Task: estimate the r2SCAN result for ordered SiSe1.5S0.5 [No. 5].
Answer: atomic volume 25.4 Å3/atom

Task: estimate the PBEsol result for Ba2Au2CoO2Se2 [I4/mmm].
Answer: atomic volume 18.8 Å3/atom

Q: What does PBEsol give for LuCoH6 [R-3m] (on the lattice of LaCoH6)?
A: The frequency of the lowest Γ-point optical mode (negative values denote imaginary frequencies) is -66.65 1/cm, the average ε∞ is 8.590, the long-wavelength refractive index n∞ averaged over polarisation directions is 2.931 and the signed birefringence (nε − nω) is 0.185.

Experimentally, unstrained Ga2O3 (monoclinic, C2/m) has a band gap of 4.9 eV.
Task: estimate the PBEsol result for Ga2O3 [Pbcn] (+0.5% biaxial strain in the (010) plane).
Answer: theoretical E_gap 2.37 eV

Q: What does r2SCAN give for Sr3PbTe4 [No. 47]?
A: The average electron effective mass is 0.18 mₑ.

Task: estimate the r2SCAN result for LiGaC [No. 216] (on the lattice of LiAlC).
Answer: average nearest-neighbor distance 2.120 Å and ⟨d⟩ from the Ga site to its 4 NNs 2.120 Å

Q: What does PBEsol give for ordered Hf0.25Zr0.75Pd2 [No. 71]?
A: The D(E) averaged from about 0.4 eV below to about 0.4 eV above EF is 0.557 states/eV per atom.

Q: What does evGW@r2SCAN give for ordered Sr0.5Ca0.5F2 [No. 123]?
A: The theoretical E_gap is 11.61 eV.

Task: estimate the r2SCAN result for Cs6OTe2 [No. 225].
Answer: atomic volume 43.2 Å3/atom

Q: What does r2SCAN give for ordered In0.6Al0.4P0.4Sb0.6 [No. 160] (-1.5% biaxial strain in the (0001) plane)?
A: The lattice parameter a is 4.280 Å, the unit-cell parameter c is 53.58 Å, the density ρ is 4.839 g/cm³, the average nearest-neighbor distance is 2.575 Å, the minimum first-shell distance around In is 2.561 Å and the maximum distance from In to its first-shell neighbors is 2.833 Å.

Q: What does r2SCAN give for ordered K0.5Rb1.5PdH2 [No. 38]?
A: The mean interatomic distance between potassium and its 5 nearest neighbouring atoms is 2.998 Å.

Task: estimate the r2SCAN result for SrZrSi2O7 [Cmcm].
Answer: hole conductivity effective mass (directional harmonic mean) 3.733 mₑ

Q: What does PBEsol give for Ba2InPO6 [Fm-3m]?
A: The average electron effective mass is 0.18 mₑ.

Task: estimate the r2SCAN+D3(BJ)-ATM result for Y2CF2 [No. 164] (remark: without LO-TO splitting).
Answer: highest phonon wavenumber at q = 0 (without LO–TO splitting) 553 1/cm

Q: What does MACE-MPA-0+D3(BJ) (machine-learned potential) give for Sc3AsS2Se4 [No. 8] (+2.25% uniaxial strain along [010]) (remark: without LO-TO splitting)?
A: The highest phonon wavenumber at q = 0 (without LO–TO splitting) is 298 1/cm.

Task: estimate the r2SCAN result for ZnCu2Cl4 [No. 121] (at 16 GPa).
Answer: frequency of the lowest Γ-point optical mode (negative values denote imaginary frequencies) 26.34 1/cm, average ε∞ 4.348, long-wavelength refractive index n∞ averaged over polarisation directions 2.085 and signed birefringence (nε − nω) 0.006

Task: estimate the HSE06 result for Ta6NiPt3 [No. 38] (+0.75% biaxial strain in the (100) plane).
Answer: atomic volume 16.7 Å3/atom

Task: estimate the PBEsol result for NbNiSi [No. 139].
Answer: C33 414.7 GPa, C44 123.0 GPa, isotropically averaged Drude plasma energy 3.289 eV, basal-plane Drude plasma energy ħω_p 2.993 eV, ωp ∥ c 3.813 eV and directionally averaged resistivity–mean free path product 14.96 10⁻¹⁶ Ω m²

Task: estimate the HSE06 result for CsTlK2I4 [No. 10].
Answer: density ρ 3.921 g/cm³, average nearest-neighbor distance 3.595 Å, lattice parameter a 8.945 Å, b 5.158 Å, unit-cell parameter c 8.977 Å and β angle of the conventional unit cell 109.3 degrees

In experiments on Si0.5Ge0.5 (alloy, amorphous), the optical gap is 1.43 eV (film, hydrogenated a-Si,Ge:H, about 50 at.% Ge, magnetron sputtered, Tauc plot).
Task: estimate the PBE0 result for zinc-blende Si0.5Ge0.5 (+0.75% uniaxial strain along [110]).
Answer: theoretical E_gap 1.69 eV

Q: What does PBEsol give for ordered Ge0.5Si2.5N4 [No. 216] (+0.8% uniaxial strain along [111])?
A: The E_strained − E_unstrained is 1.166 meV/atom and the uniaxial stress σ (positive in tension) is 5.454 GPa.

Task: estimate the HISS result for YSbO4 [No. 88].
Answer: atomic volume 12.4 Å3/atom

Measurements on NaTaO3 (Pnma) find a volume of 12.54 Å³/atom (diffraction).
Task: estimate the r2SCAN result for sodium metatantalate (NaTaO3) [No. 65].
Answer: atomic volume 12.8 Å3/atom

Q: What does PBEsol give for Ba2SrCa3Mg6 [No. 12]?
A: The E_f is -0.05 eV atom⁻¹.